Simulation summary

PBEsol+DMFT run on Ti6InBi (space group No. 200) finished: long-time d-shell moment in the paramagnet (maximum over sites) = 0.354 μ_B, maximum instantaneous local moment of a d shell = 1.706 μ_B, quasiparticle mass enhancement = 1.385
PBEsol run on CsKTe (space group No. 131) finished: frequency of the lowest Γ-point optical mode (negative values denote imaginary frequencies) = 39.59 cm-1, one-third of the trace of the high-frequency dielectric tensor = 3.636, polarization-averaged long-wavelength refractive index = 1.907
vdW-DF2 run on ZrV2S4Se2 (space group No. 164) finished: ΔEf = -1.11 eV/atom
r2SCAN run on RbCaH2F (space group No. 123) finished: frequency of the lowest Γ-point optical mode (negative values denote imaginary frequencies) = 71.97 cm-1, one-third of the trace of the high-frequency dielectric tensor = 2.643, polarization-averaged long-wavelength refractive index = 1.626, optical birefringence (extraordinary minus ordinary) = -0.032
r2SCAN run on ordered Sn0.375Si0.125Ge0.5 (space group No. 8), -3% [001] uniaxial strain finished: V/N = 26.6 Å³/atom
HSE06 run on ordered Mg0.75Zn0.25S0.75Te0.25 (space group No. 6) finished: theoretical band-gap energy = 2.90 eV
optB88-vdW run on B2 nickel monoaluminide, +1% [110] uniaxial strain (remark: without LO-TO splitting) finished: highest phonon wavenumber at q = 0 (without LO–TO splitting) = 284 cm-1
r²SCAN+SOC run on BaAsF (space group No. 63), -2% biaxial strain parallel to (001) finished: strain energy Es = 6.612 meV atom⁻¹, average in-plane stress (σxx + σyy)/2 (tensile > 0) = -2.269 GPa
HSE06 run on Ga2Si2O7 (space group No. 12) finished: theoretical band-gap energy = 5.73 eV
r2SCAN run on BaMg2Cu2 (space group No. 139) finished: unit-cell edge length a = 4.401 Å, cell length c = 12.18 Å, calculated density = 4.408 g/cm³, ⟨dNN⟩ = 2.845 Å, shortest Ba–neighbor distance in the first coordination shell = 3.377 Å, distance from Ba to its farthest first-shell neighbor = 3.756 Å
PBEsol run on CaPtMnSi2 (space group No. 119) finished: V/N = 16.2 Å³/atom
GFN1-xTB (tight binding) run on aluminum phosphide (space group No. 136), +1.5% biaxial strain in (100), no Poisson relaxation finished: strain energy Es = 4.326 meV atom⁻¹, average in-plane stress (σxx + σyy)/2 (tensile > 0) = 2.054 GPa
PBEsol run on IrSiS (space group P21/c) finished: theoretical band-gap energy = 1.07 eV
PBEsol+D3(BJ) run on GaAl2PAs2 (space group No. 156) finished: V/N = 21.8 Å³/atom
PBEsol run on ordered In0.6Ga0.4P0.6As0.4 (space group No. 44), +1% biaxial strain parallel to (001) finished: strain energy Es = 1.426 meV atom⁻¹, average in-plane stress (σxx + σyy)/2 (tensile > 0) = 0.932 GPa
r2SCAN run on AuRhO2 (space group No. 166) finished: V/N = 12.7 Å³/atom
HSE06+D3(BJ) run on Bi2Te3-type indium(III) telluride (space group No. 166), -2.4% [0001] uniaxial strain finished: V/N = 28.6 Å³/atom; vs measured: unstrained In2Te3 (F-43m): volume = 35.18 Å³/atom (diffraction)
LDA run on PbBrI (space group No. 166), -2% biaxial strain parallel to (0001) finished: frequency of the lowest Γ-point optical mode (negative values denote imaginary frequencies) = 17.58 cm-1
HSE06 run on ordered Ti2Ni2InSb0.5As0.5 (space group No. 82) finished: theoretical band-gap energy = 0.61 eV
r2SCAN run on Al4NP3 (space group No. 38), at 8 GPa (remark: without LO-TO splitting) finished: highest phonon wavenumber at q = 0 (without LO–TO splitting) = 620 cm-1
PBEsol run on Cu2CdCl4 (space group No. 111), at the lattice parameters of Cu2ZnCl4 finished: frequency of the lowest Γ-point optical mode (negative values denote imaginary frequencies) = 32.60 cm-1
PET-OMat-S (machine-learned potential) run on AgNaCu2Se2 (space group P-3m1) finished: V/N = 19.2 Å³/atom
MACE-MPA-0 (machine-learned potential) run on ZnB2SiO6 (space group No. 148) finished: V/N = 8.6 Å³/atom
r²SCAN-L run on ZrSi2C3 (space group No. 44), -1.2% biaxial strain parallel to (100) finished: V/N = 11.9 Å³/atom